Simulation summary

Formula & Space group & System & Method & Result & measured \\
\hline
rock-salt magnesium selenide & Fm-3m & - & GLLB-SC & hole mass (harmonic mean over directions) 0.436 m_e & - \\
Ga1 Nb3 & Pm-3m & - & PBE & density of states within about 0.2 eV of the Fermi level 1.192 states/eV per atom & - \\
cubic perovskite cesium calcium fluoride & - & (001) biaxial strain, ε = +2% & HSE06@PBE & calculated smallest direct gap 8.844 eV & - \\
Co2 Mn1 Ni4 Pt1 & Pmm2 & - & PBE & density of states within about 0.2 eV of the Fermi level 1.469 states/eV per atom; spin polarisation near the Fermi level -19.00 %; largest spin moment on one atom 2.637 μB & - \\
B1 Ga1 P1 Sb1 & P3m1 & (10-10) biaxial strain, ε = +0.8% & PET-MAD-S 1.6 (machine-learned potential) & energy relative to the unstrained cell 1.701 meV/atom; mean in-plane stress, positive in tension 1.702 GPa & - \\
K2SeBr6 (potassium hexabromoselenate) & Fm-3m & - & r²SCAN & volume 32.1 Å³/atom & volume = 30.91 Å³/atom (diffraction) \\
Cu2S (copper(I) sulfide) & I41/amd & (001) biaxial strain, ε = +0.75% & LDA & density of states within about 0.2 eV of the Fermi level 0.052 states/eV per atom & - \\
rhombohedral BiFeO3 & R3c & -0.75% biaxial strain in the (0001) plane & PBE+U & largest spin moment on one atom 4.119 μB & BiFeO3 (R3c): ordered moment = 3.9 μB (for Fe, give or take 0.2, including the spin that spreads onto neighbouring oxygen, at 5 K, by inelastic neutron scattering, on a single crystal) \\
Cu3 Te2 & P4mm & - & WC & density of states within about 0.2 eV of the Fermi level 0.397 states/eV per atom & - \\
MnSe (manganese selenide) & P63/mmc & (10-10) biaxial strain, ε = +0.5% & MACE-MPA-0 (machine-learned potential) & energy relative to the unstrained cell 0.294 meV/atom; mean in-plane stress, positive in tension 0.466 GPa & - \\
Ba1 Te3 Ti1 & Pm & - & PBE & formation energy -0.96 eV/atom & - \\
Gd4CuCoO8 & Cmmm & - & PBE+U & volume 12.7 Å³/atom & - \\